YRu2Si2 (I4/mmm): theory against experiment

Lattice constant a
- expt.: 4.158 Å (ThCr2Si2-type body-centered tetragonal, quoted experimental structure)
- calculated, GGA-PBEsol: 4.137 Å
- calculated, r²SCAN: 4.167 Å

Lattice constant c
- expt.: 9.546 Å (ThCr2Si2-type body-centered tetragonal, quoted experimental structure)
- calculated, r²SCAN: 9.534 Å
- calculated, GGA-PBEsol: 9.5 Å